Computed values

| formula | symmetry | case | method | volume per atom [Å³ per atom] | lab value |
|---|---|---|---|---|---|
| Ho5Tl4 | P6_3/mcm, No. 193 | - | DFT-PBEsol | 26.3 | - |
| AsGa4Sb3 | I-42m, No. 121 | - | r²SCANh | 27.0 | - |
| HfSSe2 | P2_1/m, No. 11 | - | HSE06+D3 | 21.1 | - |
| S2ScTl | P6_3/mmc, No. 194 | - | r²SCAN+rVV10 | 22.8 | - |
| Ba3MoN3 | P6_3/m, No. 176 | - | DFT-r2SCAN | 24.6 | - |
| Cu6Ga6Pu | Immm, No. 71 | - | DFT-r2SCAN | 14.4 | - |
| Ge6InTe8 | R-3, No. 148 | - | optB88-vdW | 30.8 | - |
| Ge32PtSi31 | P-43m, No. 215 | - | DFT-r2SCAN | 21.3 | - |
| Cu16O32RhY7 | C2, No. 5 | - | r²SCAN+U | 10.7 | - |
| BiCaLi | Pnma, No. 62 | - | DFT-r2SCAN | 26.0 | - |
| CuIrZr2 | Pmc2_1, No. 26 | - | DFT-r2SCAN | 18.1 | - |
| B1 scandium(III) nitride | - | spin polarisation off | r²SCAN+rVV10 | 11.3 | ScN (Fm-3m): volume 10.94 Å³/atom (diffraction) |
| CuLa27Pt17 | P1, No. 1 | - | DFT-r2SCAN | 27.9 | - |
| CaB2C2 | I4/mcm | - | HSE06+D3 | 10.2 | - |
| Ga35N36Ru | Cm, No. 8 | - | DFT-r2SCAN | 11.4 | - |
| As2DyPd2 | I4/mmm, No. 139 | - | DFT-PBEsol | 18.0 | - |